According to revTPSS, Ba(IO3)2·H2O (space group C2/c) has a volume of 15.1 Å³/atom. Experiment gives it a volume of 14.91 Å³/atom (diffraction).
At the HSE06 level, NaCl-type strontium selenide shows a volume of 30.8 Å³/atom. When SrSe (Fm-3m) is measured, the volume is 30.23 Å³/atom (diffraction).
At the PBEsol level, CaGeO3 perovskite (space group Pnma) shows an isotropic shear modulus of 107 GPa, an isotropic Young's modulus of 269 GPa, an isotropic Poisson's ratio of 0.257, an elastic constant C11 of 311 GPa, an elastic constant C12 of 116 GPa and an elastic constant C13 of 112 GPa. When CaGeO3 (Pnma) is measured, the shear modulus is 109 GPa (perovskite, isotropic aggregate value).
According to SCAN, SmCrO3 (space group Pnma) has a longitudinal speed of sound of 6.82 km/s, a transverse speed of sound of 3.73 km/s and a Debye temperature of 551 K.